At the an estimate of Ce³⁺'s light (PBEsol ΔSCF and a learned potential's force constants, scaled to measurement) level, LaYS3 (space group Ibca) shows an estimated energy of Ce³⁺'s 5d-4f emission of 2.65 eV. At the an estimate of Ce³⁺'s light (PBEsol ΔSCF and a learned potential's force constants, scaled to measurement) level, GdScO3 (space group Pnma) shows an estimated energy of Ce³⁺'s 5d-4f emission of 3.08 eV. At the an estimate of Ce³⁺'s light (PBEsol ΔSCF and a learned potential's force constants, scaled to measurement) level, Ba3CaBe4(CN2)2N4 (space group P4/nbm) (site: Ba1) shows an estimated energy of Ce³⁺'s 5d-4f emission of 2.12 eV. According to an estimate of Ce³⁺'s light (r²SCAN+U ΔSCF and a learned potential's force constants, scaled to measurement), LiGdSi2N4 (space group I-4) has an estimated energy of Ce³⁺'s 5d-4f emission of 2.67 eV.